Compound & Space group & Case & Method & Remark & Result & experimental value \\
\hline
ordered Ge$_{0.1}$Si$_{0.9}$ & R3m & neutral vacancy on the Si sublattice (site 1 of 9), 30-atom cell, Ge-rich & SevenNet-l3i5 (machine-learned potential) & - & formation energy 2.46 eV & - \\
wurtzite SeZn (10$\bar{1}$0) & P6$_3$mc & 10.3 Å film & DFT (PBEsol) & - & electron affinity 3.96 eV & SeZn (F-43m): electron affinity = 4.09 eV (approximate value) \\
fluorite-type Cl$_2$Sr (111) & - & 16.0 Å film & HSE06@PBE & - & theoretical band gap 6.61 eV & bulk Cl2Sr (Fm-3m): band gap = 7.5 eV (Cl K and L2) \\
Br$_3$Fe & R$\bar{3}$ & 2D slab, 1 layer & rev-vdW-DF2 & - & largest spin moment on one atom 3.730 μB & - \\
CsH$_6$KMn & F$\bar{4}$3m & - & DFT (PBE) & doubtful & hole mass (harmonic mean over directions) 1.951 m_e & - \\
AlAs$_2$Ga$_2$Sb (010) & Imm2 & 4.1 Å film & PBEsol+D3(BJ) & - & electron affinity 3.92 eV & - \\
AgAsIP & Pmm2 & Si-on-As substitution, 1 in 8 & DFT (PBEsol) & - & lattice constant a 3.536 Å; lattice constant b 4.287 Å; lattice constant c 6.032 Å; mean distance from the doped site to its nearest neighbour 2.313 Å; change in volume per atom -0.368 % & - \\
wurtzite MgTe & - & Ga-on-Mg substitution, 1 in 18 & DFT (PBE) & - & substitution energy 1.85 eV & - \\